Computed values

Q: What does r2SCAN give for orthorhombic ordered Ba$_{0.5}$Ca$_{0.5}$Ag in Pmma?
A: The mass per unit volume is 5.15 g cm⁻³, the decomposition energy ΔE$_d$ (compound minus competing phases) is 25 meV atom⁻¹, the energy of cohesion is 2.73 eV/atom and the electronic DOS g(E$_F$) is 0.74 per eV per atom.

Task: estimate the r2SCAN result for tetragonal HfTe in P4/nmm.
Answer: magnetic moment per atom 0.00 μB per atom

Q: What does r2SCAN give for tetragonal Ti$_4$CaN$_5$ in I4/m?
A: The bulk modulus B$_0$ is 244 GPa.

Task: estimate the r2SCAN result for Sc3BO6 in Cmc21.
Answer: atomic volume 10.1 Å³/atom

Q: What does HSE06 give for cubic perovskite ZrBaO$_3$?
A: The heat of formation is -3.42 eV/atom.
In experiments on it, the formation enthalpy is -1779.4 kJ/mol.

Q: What does HSE06+D3 give for double perovskite Ca$_3$TeO$_6$?
A: The theoretical lowest direct bandgap is 6.11 eV, the theoretical band gap with SOC is 5.80 eV, the mass per unit volume is 4.54 g cm⁻³ and the decomposition energy ΔE$_d$ (compound minus competing phases) is -76 meV atom⁻¹.

Task: estimate the the Bethe-Salpeter equation (on r²SCAN's bands, from HSE06's gap) result for tetragonal ScAgBa$_2$O$_4$ in P4/mmm (gap: HSE06).
Answer: E$_{opt}$ (lowest bright exciton, band gap from HSE06) 2.79 eV

Task: estimate the HSE06 result for tetragonal WNbLiO$_6$ in P$\bar{4}$2$_1$m.
Answer: atomic volume 11.3 Å³/atom
When it is measured, the volume is 11.29 Å³/atom (diffraction).